Simulation summary

V4GaAl3 intermetallic in No. 12 by r2SCAN -> cell volume per atom 14.4 Å³/atom
MnAgAu4 intermetallic in No. 123 by r2SCAN -> cell volume per atom 17.2 Å³/atom
calcium gold germanide CaAu11Ge in No. 12 by r2SCAN -> cell volume per atom 19.0 Å³/atom
La2PdPt4Al3 in P-4m2 by r2SCAN -> cell volume per atom 19.4 Å³/atom
Mn2Ga3 intermetallic in No. 164 by r2SCAN -> cell volume per atom 16.0 Å³/atom
ZrRh2 in P63/mmc by r2SCAN -> cell volume per atom 16.0 Å³/atom
rubidium neptunium fluoride RbNp2F7 in No. 65 by r2SCAN -> cell volume per atom 20.1 Å³/atom
Ce4B4I5 in No. 12 by r2SCAN+rVV10 -> cell volume per atom 30.5 Å³/atom
BaSrBr2F2 in No. 99 by r2SCAN -> cell volume per atom 23.7 Å³/atom
Ca2AgAl intermetallic in No. 123 by r2SCAN -> cell volume per atom 25.4 Å³/atom
Sc8IrGa2 in C2/m by r2SCAN -> cell volume per atom 21.1 Å³/atom
calcium silver carbide Ca3AgC in No. 2 by r2SCAN -> cell volume per atom 27.7 Å³/atom
Sr3Al2NbO9 in P-3m1 by r2SCAN -> cell volume per atom 11.6 Å³/atom
La4Ir2Ag5 intermetallic in No. 10 by r2SCAN -> cell volume per atom 24.8 Å³/atom
rubidium chromium protactinium oxide RbCr2PaO8 in No. 12 by r2SCAN -> cell volume per atom 18.7 Å³/atom
Y4RuZn intermetallic in No. 15 by r2SCAN -> cell volume per atom 26.3 Å³/atom
V3WMo intermetallic in No. 12 by r2SCAN -> cell volume per atom 14.2 Å³/atom
sodium indium chromium fluoride Na2InCrF8 in No. 65 by r2SCAN+U -> cell volume per atom 13.4 Å³/atom
strontium calcium aluminum oxide Sr2CaAlO in No. 123 by r2SCAN+rVV10 -> cell volume per atom 25.6 Å³/atom
C3HO6Tb in Pnma by r2SCAN+rVV10 -> cell volume per atom 10.9 Å³/atom [expt.: volume 11.16 Å³/atom (296 K, diffraction)]
CaAu4In in Cmcm by r2SCAN -> cell volume per atom 20.9 Å³/atom
K2HgHCl5 in No. 36 by r2SCAN+rVV10 -> cell volume per atom 25.0 Å³/atom
copper chromium niobium sulfide Cu2Cr3NbS8 in No. 5 by r2SCAN -> cell volume per atom 17.6 Å³/atom
Ce2PH4 in No. 166 by r2SCAN -> cell volume per atom 13.4 Å³/atom